At the LAK level, K3GdF6 [P21/c] shows a net magnetization of 0.70 Bohr magnetons per atom. At the BLYP level, HoFeO3 [Pnma] (remark: 4f moments left out) shows a site-resolved spin magnetic moment of Fe of 3.01 μ_B. Measurements on it find an ordered moment of 4.6 μB (for Fe, 43 K). According to BEEF-vdW, monoclinic Rb2Zn3(SeO3)4 [P21/c] has a ΔHf of -1.23 eV atom⁻¹. According to PBE, spinel MnV2O4 has an isotropic shear modulus of 32.5 GPa, an orientation-averaged Young's modulus of 91.7 GPa, an isotropic Poisson's ratio of 0.410, a second-order elastic constant C11 of 200 GPa, a second-order elastic constant C12 of 154 GPa and a second-order elastic constant C13 of 154 GPa. According to revPBE, VMoO5 [P4/n] (remark: in its own antiferromagnetic order) has a net magnetization of 0.00 Bohr magnetons per atom. According to r²SCANh, cubic trisilver phosphate (Ag3PO4) [P-43n] (r2SCAN-optimized structure) has a calculated energy gap of 1.46 eV. According to LC-ωPBE, zircon-type lutetium vanadate [I41/amd] (r2SCAN-optimized structure) has a calculated energy gap of 9.94 eV. When it is measured, the band gap is 3.79 eV (normal-incidence reflectance maximum). At the LDA level, beryl (Be3Al2Si6O18) shows a volume per atom of 11.5 A^3/atom. Experiment gives it a volume of 11.63 Å³/atom (diffraction).